{"formula": "CrWO4", "sg": "I41md", "xc": "a test of r2SCAN+U's magnetic order (no splitting calculated)", "mean altermagnetic splitting in HSE06 [eV]": 0.000}
{"formula": "Mo5Sb4", "sg": "I4/m", "xc": "r2SCAN meta-GGA", "magnetic moment [μB/atom]": 0.00}
{"formula": "Mn2ReTcO6", "sg": "R3", "xc": "r2SCAN meta-GGA", "volume [Å³/atom]": 11.0}
{"formula": "CsPtTl", "sg": "Pnma", "xc": "r2SCAN meta-GGA", "magnetic moment [μB/atom]": 0.00}
{"formula": "BiCl2F", "sg": "Pnma", "xc": "r2SCAN+D4", "volume [Å³/atom]": 22.4}
{"formula": "Li3Ni2N2", "sg": "Pmm2", "xc": "r2SCAN meta-GGA", "magnetic moment [μB/atom]": 0.00}
{"formula": "TlNO3 (thallium(I) nitrate)", "sg": "P31", "xc": "r2SCAN meta-GGA", "formation energy [eV/atom]": -0.59, "measured": "TlNO3 (Pnma): formation enthalpy = -243.93 kJ/mol (298 K)"}
{"formula": "TmRh4B4", "sg": "P42/nmc", "xc": "DFT (PBE)", "shear modulus [GPa]": 95.1, "Young's modulus [GPa]": 251}
{"formula": "HgF2 (mercuric fluoride)", "sg": "P4/mmm", "xc": "r2SCAN meta-GGA", "formation energy [eV/atom]": -1.56, "measured": "HgF2 (Fm-3m): formation enthalpy = -405 kJ/mol (298 K)"}
{"formula": "chalcopyrite NaPN2", "sg": "I-42d", "xc": "r2SCAN meta-GGA", "density [g/cm³]": 3.17, "energy above competing phases [meV/atom]": -210, "cohesive energy [eV/atom]": 4.31}
{"formula": "NaCaAs", "sg": "P-62m", "xc": "HSE06 hybrid DFT", "magnetic moment [μB/atom]": 0.00}
{"formula": "Tl3TaSe4 (thallium tantalum selenide)", "sg": "P-43m", "xc": "HSEsol", "formation energy [eV/atom]": -0.56}
{"formula": "TlRhSnBr6", "sg": "C2", "xc": "vdW-DF-cx", "volume [Å³/atom]": 28.6}
{"formula": "Cs2LiMn(CN)6", "sg": "Fm-3m", "xc": "r2SCAN meta-GGA", "density [g/cm³]": 2.68, "energy above competing phases [meV/atom]": 161, "cohesive energy [eV/atom]": 5.25}
{"formula": "LiZnAuO2", "sg": "R3m", "xc": "r2SCAN+rVV10", "density [g/cm³]": 8.13, "cohesive energy [eV/atom]": 3.81}
{"formula": "MnNiGa3", "sg": "P3m1", "xc": "r2SCAN meta-GGA", "bulk modulus [GPa]": 104}
{"formula": "C3S2", "sg": "Cmce", "xc": "rev-vdW-DF2", "magnetic moment [μB/atom]": 0.00}
{"formula": "TaRhSn", "sg": "F-43m", "xc": "HSE06 hybrid DFT", "formation energy [eV/atom]": -0.66}
{"formula": "CsCl-type thallium(I) chloride", "xc": "r2SCAN+rVV10", "density [g/cm³]": 7.29, "energy above competing phases [meV/atom]": -215, "cohesive energy [eV/atom]": 3.05, "measured": "density = 7.02 g/cm³, cohesive energy = 117.5 kcal/mol (298 K)"}
{"formula": "Co2RhCl6", "sg": "Pnnm", "xc": "r2SCAN+rVV10", "density [g/cm³]": 4.07, "energy above competing phases [meV/atom]": 89, "cohesive energy [eV/atom]": 3.54}
{"formula": "NiMn(PO4)F", "sg": "C2/c", "xc": "PBE+U", "largest atomic moment [μB]": 4.24, "magnetisation [T]": 0.00, "lead of parallel spins over the best other order [meV per magnetic atom]": -13}
{"formula": "YF2 (yttrium difluoride)", "sg": "Fm-3m", "xc": "DFT (PBE)", "density [g/cm³]": 4.79, "energy above competing phases [meV/atom]": 379, "cohesive energy [eV/atom]": 5.45, "states at Fermi level [per eV per atom]": 0.26}
{"formula": "β-niobium oxynitride", "xc": "r2SCAN meta-GGA", "density [g/cm³]": 6.35, "energy above competing phases [meV/atom]": -68, "cohesive energy [eV/atom]": 6.68}
{"formula": "FeTiO3Br", "sg": "Pmm2", "xc": "r2SCAN+U+rVV10", "volume [Å³/atom]": 14.6}
{"formula": "CeW2CN2", "sg": "C2/m", "xc": "DFT (PBE)", "magnetic moment [μB/atom]": 0.00}
{"formula": "Sn3Ir2Te3", "sg": "R-3", "xc": "r2SCAN meta-GGA", "magnetic moment [μB/atom]": 0.00}
{"formula": "Cu2Cd Laves phase", "sg": "P63/mmc", "xc": "r2SCAN meta-GGA", "volume [Å³/atom]": 14.3}
{"formula": "LiMnFeF6", "sg": "R3", "xc": "HSE06 hybrid DFT", "calculated least direct gap [eV]": 3.23, "density [g/cm³]": 3.51}
{"formula": "RbReF5", "sg": "C2/m", "xc": "PBE with spin-orbit coupling in second variation", "anisotropy constant K in PBE [MJ/m³]": 32.59, "anisotropy energy per magnetic atom in PBE [meV]": 22.637, "orbital moment of the most magnetic atom in PBE [μB]": -0.291}
{"formula": "GdGaAl", "sg": "Pnma", "xc": "r2SCAN meta-GGA", "magnetic moment [μB/atom]": 2.58}
{"formula": "LaSb (lanthanum antimonide)", "sg": "P4/mmm", "xc": "DFT (PBE)", "volume [Å³/atom]": 30.4, "measured": "LaSb (Fm-3m): volume = 33.93 Å³/atom (diffraction)"}
{"formula": "K2AuAs", "sg": "P3121", "xc": "r2SCAN meta-GGA", "volume [Å³/atom]": 32.5}